First-principles data

LDA predicts that triclinic AgAuPt3 [P1, no. 1] has a density of states within about 0.4 eV of the Fermi energy of 0.906 states/eV per atom. r2SCAN+D3(BJ) predicts that monoclinic C16H8Br8GaS4Se8 [C2/c, no. 15] (ε_[001] = +0.5%, uniaxial) has a lattice parameter a of 38.40 Å, a b of 7.144 Å, a lattice parameter c of 13.10 Å, a ρ of 3.270 g/cm^3, a ⟨dNN⟩ of 1.565 Å and a shortest C–X distance (X in the first shell) of 1.089 Å. In experiments on C16H8Br8GaS4Se8 (C2/c), a = 38.506, b = 7.214, c = 13.084 Å (293 K, X-ray diffraction, on the paper's own axes). HSE06 gives trirutile magnesium ditantalate (ε_[110] = +3%, uniaxial) a mean atomic volume of 11.6 Å3/atom. In experiments on unstrained MgTa2O6 (P42/mnm), the volume is 11.38 Å³/atom (diffraction). r2SCAN gives tetragonal CsCu2P [I41/amd, no. 141] a mean atomic volume of 30.0 Å3/atom. LDA gives tetragonal AsMnNi2 [P4/mmm, no. 123] ((001) plane strained biaxially by -2.4%) a net spin moment of 0.00 μB/atom. HSE06+D3 gives AlIn3Se4 [P1] (P1 order with 50% unlike pairs) a ρ of 4.943 g/cm^3, a ⟨dNN⟩ of 2.522 Å, a lattice parameter a of 7.897 Å, a b of 7.897 Å and a lattice parameter c of 8.849 Å. PET-OMAD-S (machine-learned potential) gives rhombohedral Cd4S3Se2Zn [R3m, no. 160] a B0 of 58 GPa. HISS predicts that monoclinic Br12OsS2 [C2/m, no. 12] has a maximum spin magnetic moment on a single atom of 1.494 μ_B. PBEsol predicts that orthorhombic CGeSn [Ima2, no. 46] (at 9 GPa) has a density of states within about 0.2 eV of the Fermi energy of 0.358 states/eV per atom. PBEsol gives Rb2Sc2As2S [I4/mmm] a mean atomic volume of 28.2 Å3/atom. PET-MAD-S 1.6 (machine-learned potential) gives monoclinic As3NRu2 [Pm, no. 6] a formation enthalpy of 0.01 eV/atom. PBEsol predicts that monoclinic Al2C3Ti2 [C2/m, no. 12] (applied [001]–[010] shear of +2.25%) has a density of states within about 0.2 eV of the Fermi energy of 0.374 states/eV per atom, an E_strain of 1.717 meV/atom and a tangential stress of 2.195 GPa. SCAN+rVV10 gives Ti4MoCo [Cmmm] (remark: doubtful: it includes the strain energy of another functional's geometry) a formation enthalpy of -0.16 eV/atom. vdW-DF-cx gives tetragonal PbSSe [P-4m2, no. 115] (remark: doubtful: it relaxed to a cell whose proportions differ from the given one's by over 8%) a density of states within about 0.2 eV of the Fermi energy of 0.543 states/eV per atom. r2SCAN gives tetragonal PtRhW6 [P4/mmm, no. 123] (ε_[001] = -2%, uniaxial) a density of states within about 0.2 eV of the Fermi energy of 0.848 states/eV per atom, an E_strain of 2.798 meV/atom and a σ_uniaxial (tensile > 0) of -2.471 GPa. r2SCAN+D3(BJ) gives monoclinic C10H2F2O2S2 [C2/c, no. 15] a formation enthalpy of -0.29 eV/atom.